1. Ag2Mn2TiSe6 in P-31m: r2SCAN lattice parameter a 6.455 Å, c 6.499 Å, density ρ 5.999 g cm⁻³, average nearest-neighbor distance 2.621 Å, mean nearest-neighbour (NN) distance of silver for a coordination number of 6 2.815 Å
2. tetragonal CoPt₄ in I4/m, (110) slab, 8.6 Å film: PBEsol work function Φ 5.35 eV
3. orthorhombic NbSi₆Ti₂ in C222, neutral hydrogen in an interstitial position (Hᵢ), 36-atom cell, from the pure elements: MS-PBEl (remark: doubtful: it includes the strain energy of another functional's geometry) energy of formation 0.32 eV
4. rhombohedral Al₂As₄In₅N₃ in R3m, phosphorus incorporated on the arsenic sublattice (P_As) (site 4 of 4), 25% P: HSE06 DOS within ~0.4 eV of E_F 0.042 states/eV per atom
5. monoclinic ordered Sn₀.₅Ge₀.₅S₀.₂₅Se₁.₇₅ in Pm, neutral hydrogen in an interstitial position (Hᵢ), 24-atom cell: rVV10 theoretical E_gap (HOMO-LUMO) 0.000 eV
6. orthorhombic Au₂Ca in Imma, neutral hydrogen in an interstitial position (Hᵢ), 24-atom cell: vdW-DF-cx DOS within ~0.4 eV of E_F 0.327 states/eV per atom
7. monoclinic Nb₂PdTe₆ in C2/m, two-dimensional structure, 2 layers: rVV10 theoretical band-gap energy 0.00 eV
8. monoclinic MoNbS₂Se₂ in C2/m, two-dimensional structure, 1 layer: vdW-DF-cx DOS within ~0.2 eV of E_F 0.574 states/eV per atom
9. Mn2FeGa in F-43m, (110) surface, 4.0 Å film: PBEsol DOS within ~0.2 eV of E_F 1.465 states/eV per atom, spin polarization P close to the Fermi level -13.81 %, largest on-site spin moment 2.885 μ_B
10. trigonal AgGa₂Pd₂Sc in P-3m1, neutral palladium-on-silver antisite defect (Pd_Ag), 36-atom cell, from the pure elements: PBEsol energy of formation -1.04 eV
11. orthorhombic Ni₃V₂ in Cmcm, (100) slab, 19.0 Å film: HSE06 (remark: doubtful) work function Φ 4.10 eV
12. CrB-type GeY, (100) slab, 10.6 Å film: r²SCAN+rVV10 DOS within ~0.2 eV of E_F 0.655 states/eV per atom
13. monoclinic NaNiO₂ (sodium nickelate) in P2₁/c: r2SCAN largest on-site spin moment 0.865 μ_B [experimental value: NaNiO2 (monoclinic Jahn-Teller distorted layered structure, C2/m): ordered moment = 1 μB (powder, for Ni, neutron diffraction)]
14. orthorhombic N₄Ti₂VZr in F222, neutral zirconium vacancy (Vac_Zr), 32-atom cell: r²SCAN+rVV10 DOS within ~0.4 eV of E_F 0.314 states/eV per atom, cell spin magnetic moment 0.001 μ_B, largest on-site spin moment 1.655 μ_B
15. rhombohedral Mo₃Se₄ in R-3: r2SCAN theoretical largest gap near E_F 1.282 eV, theoretical E_gap (HOMO-LUMO) 0.046 eV [experimental value: band gap = 0 eV (Chevrel phase, a metal, no gap)]
16. orthorhombic IrMo₂Rh₅ in Amm2, neutral rhodium-on-iridium antisite defect (Rh_Ir), 32-atom cell: HISS DOS within ~0.4 eV of E_F 0.585 states/eV per atom
17. Mo3ReS4Se4 in P3m1: rVV10 DOS within ~0.4 eV of E_F 0.361 states/eV per atom
18. Ti2VMo2 in R-3m, (0001) surface, 18.0 Å film: HSE06 work function Φ 3.45 eV
19. cubic MoO₂ (molybdenum(IV) oxide) in Fm-3m, (311) slab, 8.9 Å film: HSE06 conduction band minimum below the vacuum level 3.52 eV
20. spinel nickel orthogermanate, aluminum incorporated on the nickel sublattice (Al_Ni), 1 in 8: PBEsol+DMFT largest screened d-shell local moment in the paramagnetic phase 1.882 μ_B, max. instantaneous d moment 1.915 μ_B
21. tetragonal AsNpTe in P4/nmm, antimony incorporated on the tellurium sublattice (Sb_Te), 25% Sb: PBEsol+SOC DOS within ~0.4 eV of E_F 1.846 states/eV per atom, cell spin magnetic moment 11.97 μ_B, largest on-site spin moment 3.117 μ_B, largest orbital moment magnitude on any atom 3.389 μ_B
22. rhombohedral La₃Pd₄ in R-3, barium incorporated on the lanthanum sublattice (Ba_La), 1 in 12: mBEEF DOS within ~0.4 eV of E_F 0.541 states/eV per atom
23. tetragonal Al₄IrNi₂Rh in P4/mmm, (110) slab, 10.4 Å film: r2SCAN DOS within ~0.2 eV of E_F 0.415 states/eV per atom
24. cabriite (CuPd₂Sn), neutral tin-on-copper antisite defect (Sn_Cu) (next to 2 Cu, 6 Pd and 4 Sn), 32-atom cell: HSE06 DOS within ~0.4 eV of E_F 0.372 states/eV per atom